rVV10 predicts that InSe in C2/m has a formation energy of -0.46 eV/atom. As measured, InSe (R3m) has a formation enthalpy of -118 kJ/mol (powder, 298 K, standard enthalpy from Barin's thermochemical tables).
DFT (PBEsol) gives ordered Sn0.5Ge0.5O2 in I-4m2 ((001) biaxial strain, ε = -1%) a volume of 12.1 Å³/atom.
MACE-MPA-0+D3(BJ) (machine-learned potential) predicts that In4Si3GeO14 in P1 has a formation energy of -2.31 eV/atom.
vdW-DF3-opt1 predicts that Al3Ni2Rh in P-3m1 has a density of states within about 0.2 eV of the Fermi level of 0.543 states/eV per atom.
vdW-DF2 gives NiZr3O in Cmcm ((001) biaxial strain, ε = +2%) a density of states within about 0.2 eV of the Fermi level of 0.845 states/eV per atom, an energy relative to the unstrained cell of 10.32 meV/atom and a mean in-plane stress, positive in tension of 4.696 GPa.
DFT (PBEsol) gives Pt3CoSi8 in Cmmm a formation energy of -0.54 eV/atom.
DFT (r2SCAN) gives Pt5Ru in Cmmm a density of 19.88 g/cm³, a mean distance to the nearest neighbour of 2.742 Å, a lattice constant a of 3.896 Å, a lattice constant b of 11.81 Å, a lattice constant c of 3.909 Å and a mean distance from the Pt site to its 12 nearest neighbours of 2.771 Å.
r2SCAN+D4 predicts that AlAgSeTe in I2_12_12_1 (remark: doubtful: it includes the strain energy of another functional's geometry) has a formation energy of -0.55 eV/atom.
DFT (PBEsol) predicts that Hg2SiGeSe2 in Pc (remark: doubtful: the cell and its end members may not have kept one structure) has an energy of mixing from HgGeSe and HgSiSe in the Pmn21 structure of -0.338 meV/atom.
MACE-MPA-0 (machine-learned potential) gives AuSn2 in R-3m (remark: doubtful) a volume of 26.2 Å³/atom. Experiment gives AuSn2 (Pbca) a volume of 23.88 Å³/atom (diffraction).
DFT (PBEsol) predicts that NbHfN2 in P-3m1 has a lowest optical phonon at the zone centre (negative if imaginary) of 99.93 cm⁻¹, a resistivity from phonons at 300 K (in the basal plane) of 62.00 μΩ cm, a resistivity from phonons at 300 K (along c) of 39.33 μΩ cm, an electron-phonon coupling constant λ of 0.513 and an electrons' mean free path at 300 K of 4.422 nm.
DFT (PBEsol) gives Cs2MgH4 in I4/mmm a lowest optical phonon at the zone centre (negative if imaginary) of 62.57 cm⁻¹.